Simulation summary

| compound | symmetry | case | method | remark | result | observed |
|---|---|---|---|---|---|---|
| hexagonal Rh<sub>3</sub>BSb (10-10) surface | P6<sub>3</sub>/mmc | - | r2SCAN | - | surface energy 1.54 J/m2 | - |
| cubic AcZn (110) surface | Pm-3m | - | RPBE | - | adsorption energy of whole N2 in RPBE -0.63 eV | - |
| rhombohedral ordered MgSe<sub>0.5</sub>S<sub>0.5</sub> | R-3m | - | r2SCAN | - | electronic permittivity by r2SCAN 5.33 | - |
| rhombohedral Bi<sub>6</sub>WO<sub>12</sub> | R-3 | - | r2SCAN+rVV10 | - | formation energy -1.59 eV/atom | - |
| orthorhombic LaSi | Cmcm | - | PBEsol | - | density 5.63 g/cm³; energy above competing phases -56 meV/atom; states at Fermi level 0.80 per eV per atom | LaSi (Pnma): density = 5.43 g/cm³ (X-ray) |
| Ca2Zr3O8 | C2/m | interstitial H | r2SCAN | may include the filling of a band | binding energy of one added H atom -1.74 eV | - |
| C40 NbSi<sub>2</sub> | - | - | r2SCAN | - | shear modulus 152 GPa; Young's modulus 358 GPa | shear modulus = 153.2 GPa (single crystal, resonant ultrasound spectroscopy), Young's modulus = 362.8 GPa |
| orthorhombic ordered Mg<sub>0.5</sub>Cd<sub>0.5</sub>S | Pmc2<sub>1</sub> | - | r2SCAN+rVV10 | - | volume 23.7 Å³/atom | - |
| orthorhombic Li<sub>2</sub>BaAu<sub>3</sub> | Cmcm | - | r2SCAN+rVV10 | - | magnetic moment 0.00 μB/atom | - |
| trigonal BiPt<sub>2</sub>Te<sub>3</sub> | P-3m1 | - | r2SCAN+rVV10 | - | formation energy -0.39 eV/atom | - |
| hexagonal Hf<sub>3</sub>Ti<sub>2</sub>Ge<sub>3</sub> | P6<sub>3</sub>/mcm | - | r2SCAN | - | formation energy -0.82 eV/atom | - |
| orthorhombic TaWMo | Fmm2 | - | r2SCAN | - | shear modulus 105 GPa; Young's modulus 279 GPa | - |
| tetragonal NaCaBi<sub>2</sub> (100) surface | P4/mmm | - | r2SCAN | - | surface energy 0.41 J/m2 | - |
| orthorhombic ScAsO<sub>3</sub> | Pnma | - | r2SCAN | - | volume 11.9 Å³/atom | - |
| triclinic Ti<sub>7</sub>Ta<sub>8</sub>WC<sub>16</sub> (03-2) surface | P-1 | - | r2SCAN | - | surface energy 1.72 J/m2 | - |
| alpha-La<sub>2</sub>WO<sub>6</sub> | - | vanadium on the lanthanum site | the study of a defect in HSE06 (with r2SCAN's lattice and size correction) | - | defect's donor level by HSE06, below the conduction-band bottom 1.76 eV; defect's acceptor level by HSE06, above the valence-band top 3.56 eV; defect's deepest level by HSE06, from the nearer band edge 1.76 eV | - |